Formula, Symmetry, System, Functional, Remark, Result, experiment
Cd5Se3Te2, Imm2, (010)-plane biaxial strain: -0.8%, bond-order (force field), without LO-TO splitting, highest zone-center phonon frequency 225 cm-1, -
PtCoO2 delafossite, -, under 15 GPa, DFT (PBEsol), -, volume 10 Å³/atom, -
AgTl2TaO4, Cm, -, N12, -, mean electron effective mass 0.70 m_e, -
Hf2NbRh6Zn3, Immm, -, DFT (r2SCAN), -, lowest optical phonon at the zone centre (negative if imaginary) 81.14 cm⁻¹, -
BaAlSiN3, P21, -, vdW-DF-cx, -, mean electron effective mass 0.55 m_e, -
Zr3Nb3C4, C2, -, r2SCAN+D3(BJ)-ATM, -, formation energy -0.7 eV/atom, -
As2O3, P31c, under 2.5 GPa, HISS, -, theoretical smallest direct gap 4.514 eV, "As2O3 (monoclinic, P21/c) at ambient pressure: band gap = 4.0 eV"
Hf4S7Te, Pm, -, r2SCAN+D3(BJ), -, formation energy -1.8 eV/atom, -
B1 InN, -, uniaxial [111] strain of -1%, DFT (PBEsol), -, lowest optical phonon at the zone centre (negative if imaginary) 277.3 cm⁻¹, -
TlBiS2, R-3m, under 2 GPa, SCAN, -, volume 26 Å³/atom, "TlBiS2 (R-3m) at ambient pressure: volume = 26.59 Å³/atom (295 K, diffraction)"
Ti4SiSn, C2/m, cell parameters taken from Ti4AlSn, DFT (PBEsol), -, "density of states within about 0.2 eV of the Fermi level 0.856 states/eV per atom; Drude plasma energy (mean over directions) 3.514 eV; resistivity times mean free path, ρλ (mean over directions) 13.53 10⁻¹⁶ Ω m²", -
Ag2HgSiSe4, Pmn21, cell parameters taken from Ag2HgSiS4, DFT (LDA), -, theoretical band gap 0.4 eV, -
2H-NbSe2, -, "(0001) plane strained biaxially by +4.5%, remaining dimensions unchanged", rVV10, without LO-TO splitting, highest zone-center phonon frequency 243 cm-1, -
TiNb2Mn3, P4/mmm, -, r2SCAN+rVV10, -, net magnetic moment 0.1 μB/atom, -
MgSc2Sn, P4/mmm, -, hybrid DFT (HSE06), -, bulk modulus 67 GPa, -
HgGaBr4, P-1, at 4.5 GPa, GW (G₀W₀@r2SCAN), -, theoretical smallest direct gap 4.065 eV, -